First-principles data

At the r2SCAN+D3(BJ) level, wurtzite GeC (P63mc) (started as wurtzite) (remark: doubtful: it includes the strain energy of another functional's geometry) shows an enthalpy of formation of 0.3 eV atom⁻¹.

According to r2SCAN, TiTaN2 (R-3m) has an enthalpy of formation of -1.5 eV atom⁻¹.

At the PBE+D3(BJ) level, trigonal ordered AlP0.5Sb0.5 (P3m1) (remark: doubtful: it includes the strain energy of another functional's geometry) shows an enthalpy of formation of -0.2 eV atom⁻¹.

According to PBE, tetragonal cadmium lead telluride CdPbTe2 (P-4m2) has an enthalpy of formation of -0.3 eV atom⁻¹.

At the PBE level, orthorhombic Ga3P2As (C2221) shows an enthalpy of formation of -0.4 eV atom⁻¹.

At the PET-OMAD-S (machine-learned potential) level, tetragonal molybdenum digermanide shows an enthalpy of formation of -0.2 eV atom⁻¹.

According to r2SCAN+rVV10, cubic perovskite lead hafnate has an enthalpy of formation of -2.8 eV atom⁻¹.

At the LDA level, monoclinic zirconium platinum nickel silicide ZrPt2NiSi4 (Pm) (remark: doubtful: it includes the strain energy of another functional's geometry) shows an enthalpy of formation of -0.5 eV atom⁻¹.

At the PBE+D3(BJ) level, trigonal HfSn2S5Se (P3m1) shows an enthalpy of formation of -0.9 eV atom⁻¹.

As measured, WO3 (P21/c) has a formation enthalpy of -842.9 kJ/mol, or -2.184 eV/atom. According to PBE, tetragonal tungsten trioxide (WO3) (P-421m) has an enthalpy of formation of -2.2 eV atom⁻¹.

According to MACE-MPA-0 (machine-learned potential), tetragonal tin zinc oxide Sn3Zn2O5 (I4/mmm) has an enthalpy of formation of -1.2 eV atom⁻¹.

Experiment gives VC (Fm-3m) a formation enthalpy of -100.9 kJ/mol, or -0.5229 eV/atom (298 K). According to LDA, rock-salt vanadium carbide (Fm-3m) has an enthalpy of formation of -0.5 eV atom⁻¹.

According to revTPSS, orthorhombic ordered Ta0.5Nb0.5P (Imm2) (remark: doubtful: it includes the strain energy of another functional's geometry) has an enthalpy of formation of -1.0 eV atom⁻¹.

At the PBE level, monoclinic Ni2TeCS2 (P21) shows an enthalpy of formation of 0.2 eV atom⁻¹.

According to LDA, W2S3Se (P3m1) (remark: doubtful: it includes the strain energy of another functional's geometry) has an enthalpy of formation of -0.9 eV atom⁻¹.

According to PBEsol, trigonal In3PBi2 (P3m1) has an enthalpy of formation of 0.0 eV atom⁻¹.

At the AM05 level, orthorhombic Ge2SnS2Te (Imm2) shows an enthalpy of formation of -0.2 eV atom⁻¹.

At the PBE+D3(BJ) level, trigonal Hg4Ga4SSe7 (P3m1) shows an enthalpy of formation of -0.2 eV atom⁻¹.

According to PBE+U, Ni3Bi2PtO8 (P-1) has an enthalpy of formation of -1.2 eV atom⁻¹.

Experimentally, Ag3AsS3 (R3c) has a formation enthalpy of -121.4 kJ/mol, or -0.1797 eV/atom (powder, 298 K, EMF with solid electrolyte). At the PET-OMat-S (machine-learned potential) level, proustite (silver thioarsenite) shows an enthalpy of formation of -0.1 eV atom⁻¹.

According to r2SCAN+D3(BJ)-ATM, CsRbPdHgI6 (P4/nmm) (remark: doubtful: it includes the strain energy of another functional's geometry) has an enthalpy of formation of -1.1 eV atom⁻¹.

According to PBEsol, PbCaHf2O6 (P4/mmm) has an enthalpy of formation of -3.0 eV atom⁻¹.

According to PBE, LiAgV2O4 (P2/m) has an enthalpy of formation of -1.8 eV atom⁻¹.

At the LDA level, BaPbZr2O6 (Cm) (remark: doubtful: it includes the strain energy of another functional's geometry) shows an enthalpy of formation of -3.2 eV atom⁻¹.